When Lu2Si2O7 (space group P2_1/c, #14) is calculated with SevenNet-0 (machine-learned potential), the polycrystalline shear modulus in the Voigt-Reuss-Hill approximation is 67.74 GPa, the E_VRH is 175.0 GPa, the Poisson's ratio (Voigt–Reuss–Hill average) is 0.292, the longitudinal wave speed c_L in a polycrystal is 6.088 km s⁻¹, the polycrystalline transverse sound velocity is 3.301 km s⁻¹ and the θ_D from elastic constants is 471.5 K. When Lu2Si2O7 (beta (type C), C2/m) is measured, the Young's modulus is 198 GPa (ceramic, 300 K, nanoindentation).
When SrNiSnN (space group P4/nmm, #129) is calculated with DFT (PBEsol) (remark: doubtful), the density of states N(E) averaged over approximately E_F ± 0.2 eV is 0.273 states/eV per atom.
When CuHg2GaSeS3 (space group P1, #1) is calculated with PET-OMAD-S (machine-learned potential), the mean atomic volume is 22 A^3/atom.
When TiMoGeC3 (space group P3m1, #156) (-1.6% biaxial strain in the (0001) plane) is calculated with r2SCAN meta-GGA, the computed band gap is 0.0 eV.
When KNaLiAs (space group R3m, #160) is calculated with DFT-LDA, the enthalpy of formation is -0.5 eV per atom.
When HP1-SiS2 is calculated with SCAN+rVV10, the mean atomic volume is 23 A^3/atom. In the lab, SiS2 (I-42d) shows a volume of 21.34 Å³/atom (diffraction).
We ran TM on K2TaBiO6 (space group Fm-3m, #225) and found that its enthalpy of formation is -2.0 eV per atom.
We ran PBEsol+SOC on YZn2Al (space group R-3m) and found that its density of states N(E) averaged over approximately E_F ± 0.2 eV is 0.516 states/eV per atom and its Fermi velocity averaged over the Fermi surface is 6.145 10⁵ m/s.
When PbZn3SSe3 (space group P3m1, #156) is calculated with DFT (PBEsol), the orientationally averaged effective hole mass (harmonic average) is 0.422 m₀.
When alpha-GeTe (space group R3m, #160) (+1% uniaxial strain along [1-100], other dimensions held) is calculated with HLE17, the computed lowest direct bandgap is 1.170 eV.
When MgSeO4 (space group I-4, #82) is calculated with HSE06 hybrid DFT, the computed band gap is 6.3 eV.
We ran r2SCAN meta-GGA on Au2Cu2In (space group C2/m, #12) and found that its cell length a is 8.656 Å, its lattice parameter b is 4.104 Å, its length of lattice vector c is 6.037 Å, its mass per unit volume is 13.29 g/cc, its average nearest-neighbour interatomic distance is 2.672 Å and its conventional unit-cell parameter β is 132.2 °.
When In2GaAl2N5 (space group R3m) is calculated with r2SCAN meta-GGA, the lowest optical phonon frequency at Γ (imaginary shown as negative) is 62.85 cm-1.
When Al3GaN4 (space group P-43m) is calculated with r2SCAN meta-GGA, the mean atomic volume is 11 A^3/atom.
We ran HSE06 hybrid DFT on Ge5Si (space group P3m1, #156) and found that its computed lowest direct bandgap is 1.129 eV.
When YAgS2 (space group P-42_1m, #113) is calculated with r²SCAN+D3(BJ), the mean atomic volume is 22 A^3/atom.
When Sn3P4 (space group P-43m, #215) (on the lattice of Ge3P4) is calculated with DFT-LDA, the density of states N(E) averaged over approximately E_F ± 0.2 eV is 0.048 states/eV per atom.
When LiCdSeCl (space group R3m, #160) is calculated with r2SCAN meta-GGA, the lattice thermal conductivity at room temperature, averaged over x, y and z is 2.583 W m⁻¹ K⁻¹, the phonon thermal conductivity perpendicular to the c-axis at room temperature is 2.690 W m⁻¹ K⁻¹, the c-axis lattice thermal conductivity at room temperature is 2.369 W m⁻¹ K⁻¹ and the lattice thermal conductivity (κ_xx + κ_yy + κ_zz)/3 at room temperature with one isotope per element is 2.614 W m⁻¹ K⁻¹.
When InGa2As3 (space group C222_1, #20) is calculated with r2SCAN meta-GGA, the mean atomic volume is 25 A^3/atom.
We ran TPSS on TiAs (space group P-6m2, #187) (-2% biaxial strain in the (0001) plane) and found that its mean atomic volume is 17 A^3/atom.
We ran HSE12s on Mn3Pt (space group P6_3/mmc, #194) and found that its computed band gap is 0.0 eV. When Mn3Pt (cubic L1_2, Pm-3m) is measured, the band gap is 0 eV (metallic, no gap).
When AlPS4 (space group I-4, #82) is calculated with DFT (PBEsol), the mean atomic volume is 22 A^3/atom. Experiment gives AlPS4 (P222) a volume of 23.99 Å³/atom (diffraction).
We ran DFT-LDA on Mn2InSbO6 (space group R3, #146) (remark: not the ground state) and found that its density of states N(E) averaged over approximately E_F ± 0.2 eV is 0.264 states/eV per atom, its spin polarization around the Fermi energy is 93.96 % and its max. atomic spin moment m_s is 4.472 Bohr magnetons. In the lab, Mn2InSbO6 (alloy, R3) shows an ordered moment of 3.2 μB (for Mn, 2 K, neutron powder diffraction).
When MgAgCl3 (space group P-31m, #162) is calculated with DFT (PBEsol), the single-crystal elastic constant C33 is 24.08 GPa, the single-crystal elastic constant C44 is 1.29 GPa and the Poisson's ratio (Voigt–Reuss–Hill average) is 0.380.
We ran HSE06 hybrid DFT on scheelite-type CaMoO4 (space group I4_1/a, #88) (+1% biaxial strain in the (110) plane, other dimensions held) and found that its lowest optical phonon frequency at Γ (imaginary shown as negative) is 113.3 cm-1.
When LaZrPO6 (space group P312) is calculated with r2SCAN meta-GGA (remark: without LO-TO splitting), the maximum zone-center phonon frequency (no LO-TO splitting) is 743 cm-1.
When Co3NiF4Br4 (space group Cm) is calculated with PBEsol+DMFT, the largest local d moment surviving at long times in the paramagnet is 2.915 Bohr magnetons and the largest instantaneous d-shell moment m_inst is 2.930 Bohr magnetons.
When RuCuAl2 (space group P6_3mc, #186) is calculated with MACE-MPA-0 (machine-learned potential), the mean atomic volume is 15 A^3/atom.
When CaCdGe (space group P4/nmm, #129) is calculated with HISS+SOC, the computed band gap is 0.0 eV.
We ran DFT-LDA on RbMgAsBr6 (space group P312, #149) and found that its enthalpy of formation is -1.4 eV per atom.
We ran DFT (PBEsol) on SnGeSeTe (space group P4mm, #99) (at 3 GPa) and found that its cell length a is 4.121 Å, its length of lattice vector c is 6.009 Å, its mass per unit volume is 6.476 g/cc, its average nearest-neighbour interatomic distance is 2.749 Å, its shortest center-to-vertex distance in the Ge coordination polyhedron is 2.575 Å and its longest center-to-vertex distance in the Ge coordination polyhedron is 2.575 Å.
When MnZnCo2Se4 (space group P-42m, #111) is calculated with revTPSS, the density of states N(E) averaged over approximately E_F ± 0.4 eV is 0.702 states/eV per atom, the spin polarization around the Fermi energy is -6.47 % and the max. atomic spin moment m_s is 4.051 Bohr magnetons.